Calculated properties

Pt$_{3}$Ge$_{4}$ [C2/m] by MACE-MPA-0 (machine-learned potential) => average volume per atom 18.0 Å3/atom
CsAlTe$_{2}$ [C2/c], selenium substitutional on tellurium, 1/24 substitution by HSE => substitution energy -0.65 eV
vanadium pentoxide [C2/m], chlorine substitutional on oxygen (3-fold site), 1/20 substitution by r²SCAN => substitution energy 2.32 eV
B31 nickel monosilicide by DFT-LDA => density of states within about 0.2 eV of the Fermi energy 0.278 states/eV per atom
MgV$_{2}$O$_{2}$F$_{8}$, nanosheet by HSE => EA 5.75 eV
tungsten diboride [R$\bar{3}$m], (11$\bar{2}$0) surface plane, t$_{film}$ = 11.7 Å by r²SCAN => surface energy 3.54 J/m2
InAl4P2As3 [Cm] by HSE => calculated smallest direct gap 2.633 eV
GdCoSi$_{3}$ [I4mm], (100) surface plane, t$_{film}$ = 4.0 Å by HSE => magnetic moment per atom 1.70 Bohr magnetons per atom
chromium silicon telluride [R$\bar{3}$] by rev-vdW-DF2 => maximum local spin moment 3.023 μB [observed: ordered moment 2.86 μB (layered rhombohedral, single crystal, for Cr, 2 K, dc magnetization)]
MgPdGa [Pnma], (100) surface plane, t$_{film}$ = 8.7 Å by DFT-LDA (remark: doubtful: it includes the strain energy of another functional's geometry) => surface energy 1.38 J/m2
Ti4MoIr5 [P4/mmm], (101) surface, 8.5 Å film by r²SCAN+SOC (remark: doubtful: it includes the strain energy of another functional's geometry) => surface energy 2.72 J/m2
SrIr5Zn7 [C2], Al substituting for Zn (next to 4 Ir and 6 Zn), 1 in 14 by r²SCAN => a-axis length 10.36 Å, b 8.565 Å, cell parameter along the c axis 5.511 Å, ⟨d$_{NN}$⟩ (dopant site, 10-fold coordination) 2.700 Å, change in average atomic volume 0.081 %
Hf$_{2}$Pt$_{9}$Ga [P4/mmm], neutral platinum vacancy defect (site 3 of 4), periodic cell with 24 atoms by HISS => density of states within about 0.4 eV of the Fermi energy 0.309 states/eV per atom
W6Ag [R-3], (10-10) surface, 6.9 Å film by r²SCAN => surface energy 2.75 J/m2
SnGeO$_{3}$ [R$\bar{3}$], nanosheet, number of layers: 2 by r²SCAN => electron effective mass 0.73 m0
Ca$_{2}$Ag [I4/mmm], (100) surface plane, t$_{film}$ = 7.3 Å by MACE-MPA-0 (machine-learned potential) => surface energy 0.59 J/m2